Compound, Symmetry, Functional, Remark, Calculated band gap [eV], experimental value
Ca2RhIr3P4, P-4m2, hybrid DFT (HSE06), -, 0.00, -
Ca2MoF8, C2/m, hybrid DFT (HSE06), -, 3.14, -
MnIrGe, P-62m, DFT (r2SCAN), -, 0.00, -
RbSnAs, P3m1, r2SCAN+rVV10, -, 0.55, -
SrRuO3, C2/m, DFT (r2SCAN), -, 0.81, "SrRuO3 (Pnma): band gap 0 eV (a metal, no gap)"
Mg3Au2Zn2P4, P-3m1, hybrid DFT (HSE06), -, 0.00, -
Y3Mg3PdCuZn, P-6, DFT (r2SCAN), -, 0.00, -
Ca2Al2Se5, P-3m1, hybrid DFT (HSE06), -, 1.69, -
C26H30N4S4, P-1, r2SCAN+rVV10, -, 2.06, -
Hf4Ni15Ga, P4/mmm, DFT (r2SCAN), -, 0.00, -
C13H21BrMgO, P-1, r2SCAN+rVV10, -, 4.30, -
MgSbO2Cl, P21/m, hybrid DFT (HSE06), -, 4.30, -
Na2MnCl6, R-3, hybrid DFT (HSE06), -, 1.96, -
NiPt6Ag, P4/mmm, DFT (r2SCAN), -, 0.00, -
Sr2YMoO6, C2/m, hybrid DFT (HSE06), -, 1.50, -
Tl4CeSe4, C2/m, hybrid DFT (HSE06), -, 1.16, -
RbHI, C2/m, hybrid DFT (HSE06), -, 5.26, -
CaO2, Pna21, hybrid DFT (HSE06), -, 5.83, -
C14H12ClNO3, P-1, hybrid DFT (HSE06), -, 3.69, -
La6NiTe5, C2/m, r2SCAN+rVV10, -, 0.00, -
Sr3CaIrO6, R-3c, hybrid DFT (HSE06), -, 1.35, -
C16H28CoN10O10, P-1, r2SCAN+rVV10, -, 1.88, -
TiWCr4, F-43m, DFT (r2SCAN), -, 0.00, -
Ba2SrNbO6, P21/c, hybrid DFT (HSE06), -, 0.35, -
Ca4PtZn3, Pmm2, DFT (r2SCAN), -, 0.00, -
C26H24Cl2CoN4O8, P-1, hybrid DFT (HSE06), -, 3.45, -
PdSBrCl, P-1, hybrid DFT (HSE06), -, 2.34, -
SrAc2H8, Immm, hybrid DFT (HSE06), -, 2.42, -
Ti3PdO, I4/mcm, DFT (r2SCAN), -, 0.00, -
K3PbIn3I8, R-3m, r2SCAN+rVV10, -, 2.55, -
K2In2GeO6, C2/m, hybrid DFT (HSE06), -, 3.94, -
GdTbCu2O2Te2, P4mm, hybrid DFT (HSE06), 4f levels left out, 2.18, -